First-principles data

As measured, NiPS3 (C2/m) has a band gap of 1.6 eV. NiPS3 [C2/m] was studied in LDA, where its computed minimum direct band gap equals 0.438 eV.
Within LDA, Pb$_2$InVO$_6$ [Pmm2, #25] is found to have a computed minimum direct band gap of 1.150 eV.
Within HSE06@PBE, Te$_2$MoO$_9$ [P$\bar{3}$m1, #164] (at 3 GPa) is found to have a computed minimum direct band gap of 2.561 eV.
YLuO$_3$ [P3m1, #156] (+2.4% uniaxial strain along [0001], other dimensions held) was studied in GW (G₀W₀@PBE) (remark: doubtful: the result may have an error that comes from the set-up or the analysis), where its computed minimum direct band gap equals 4.438 eV.
HfPtSe$_4$ [P2/m, #10] was studied in rev-vdW-DF2 (remark: doubtful: the gap is so narrow that the bands may be crossed or inverted), where its computed minimum direct band gap equals 0.447 eV.
HgZn$_5$S$_6$ [Pm, #6] was studied in r²SCAN, where its computed minimum direct band gap equals 1.784 eV.
Within HSE06, cubic strontium difluoride [Fm$\bar{3}$m, #225] (at 2 GPa) is found to have a computed minimum direct band gap of 9.088 eV.
In experiments on GaP0.5As0.5 (alloy, F-43m), the smallest direct gap is 2.04 eV (polycrystal, 1e+17 carriers per cm³, 300 K, electroreflectance). CuPt-ordered GaP$_{0.5}$As$_{0.5}$ (at 1 GPa) was studied in HSE06@PBE, where its computed minimum direct band gap equals 1.587 eV.
Within GGA-PBE, Cs4InVP4 [I222, No. 23] (shear strain of +2.25% between the [010] and [100] directions) is found to have a computed minimum direct band gap of 0.265 eV.
Within HSE06, In$_6$P$_3$As$_2$Sb [P$\bar{4}$m2, #115] (at 8 GPa) is found to have a computed minimum direct band gap of 1.200 eV.
ordered Sc$_{0.6}$Al$_{0.4}$N [R$\bar{3}$m, #166] (-4.5% biaxial strain in the (0001) plane, other dimensions held) was studied in GGA-PBE (remark: doubtful: the gap is so narrow that the bands may be crossed or inverted), where its computed minimum direct band gap equals 0.913 eV.
ordered Cd$_{0.5}$Zn$_{0.5}$S [Ima2, #46] (-3% biaxial strain in the (100) plane) was studied in r²SCAN, where its computed minimum direct band gap equals 1.919 eV.
NaBeAs [P6$_3$/mmc, #194] (started as P63/mmc) was studied in HSE06@PBE, where its computed minimum direct band gap equals 2.039 eV.
In the lab, unstrained In3PAs2 (alloy, F-43m) shows a band gap of 0.7 eV (0 K, transmission edge and photoluminescence). Within r²SCAN, In$_3$PAs$_2$ [I$\bar{4}$m2, #119] (+3% biaxial strain in the (001) plane) (remark: doubtful: the gap is so narrow that the bands may be crossed or inverted) is found to have a computed minimum direct band gap of 0.091 eV.
In experiments on HfO2 (phase not stated), the smallest direct gap is 5.9 eV. HfO2 [P42/nmc] was studied in PW91, where its computed minimum direct band gap equals 4.899 eV.
Within HSE06, an ultrathin sheet of GaS (gallium monosulfide) is found to have a computed minimum direct band gap of 3.964 eV.
Within r²SCAN, AlBN$_2$ [P3m1, #156] (-3% biaxial strain in the (0001) plane) is found to have a computed minimum direct band gap of 4.650 eV.
Ba$_2$LaNbO$_6$ [C2/m, #12] (-2.4% biaxial strain in the (010) plane, other dimensions held) was studied in HSE03, where its computed minimum direct band gap equals 4.506 eV.
Experimentally, Al0.5In0.5N (alloy, wurtzite, P63mc) has an optical gap of 2.56 eV (film, sputtered on sapphire, degenerate n-type 10^20-10^21 cm-3, Burstein-Moss shifted). Within HSE06@PBE, InAlN2 [R-3m] (+1% biaxial strain in the (0001) plane) is found to have a computed minimum direct band gap of 3.352 eV.
Within r²SCAN, ordered PbS$_{0.25}$Se$_{0.5}$Te$_{0.25}$ [Pmmm, #47] is found to have a computed minimum direct band gap of 0.417 eV.
In experiments on unstrained ZrTiO4 (alloy, Pbcn), the band gap is 3.65 eV (diffuse reflectance at room temperature). ZrTiO4 [I-4m2] (+1.5% biaxial strain in the (001) plane) was studied in GGA-PBE, where its computed minimum direct band gap equals 2.398 eV.
Within PBE+D3, LuAl$_3$O$_6$ [R3, #146] is found to have a computed minimum direct band gap of 4.908 eV.
Within HSE06@PBE, ordered ZnSnP$_{1.5}$As$_{0.5}$ [C2, #5] (-1% biaxial strain in the (010) plane) is found to have a computed minimum direct band gap of 1.401 eV.
In experiments on Y2O3 (Ia-3), the band gap is 5.6 eV (approximate value). A-type yttrium sesquioxide was studied in PBE0@PBE, where its computed minimum direct band gap equals 7.282 eV.
Within HSEsol, yavapaiite-type BaGeP2O8 [C2/m] is found to have a computed minimum direct band gap of 6.475 eV.
SnAl$_2$HfO$_6$ [P4/mmm, #123] was studied in HSE06@PBE, where its computed minimum direct band gap equals 3.147 eV.
CsLuSeTe [Pmm2, #25] was studied in LAK, where its computed minimum direct band gap equals 1.690 eV.
Li$_2$YInO$_4$ [I$\bar{4}$m2, #119] was studied in GW (G₀W₀@PBE), where its computed minimum direct band gap equals 4.599 eV.
Experimentally, BN (hexagonal layered, P63/mmc) has a smallest direct gap of 6.36 eV (film, 300 K, photocurrent excitation spectroscopy). hexagonal boron nitride (+1.5% uniaxial strain along [0001], other dimensions held) was studied in HSE06@PBE, where its computed minimum direct band gap equals 4.906 eV.
Cd$_2$ZnS$_3$ [I$\bar{4}$m2, #119] (-1.5% biaxial strain in the (001) plane) was studied in AM05, where its computed minimum direct band gap equals 1.460 eV.
Sr2ZrSnO6 [P4/mmm] (on the lattice of Sr2RuSnO6) was studied in LDA, where its computed minimum direct band gap equals 4.603 eV.
Within HSE06@PBE, LiBiHf$_2$O$_6$ [C2/m, #12] (+1.6% biaxial strain in the (001) plane, other dimensions held) is found to have a computed minimum direct band gap of 4.410 eV.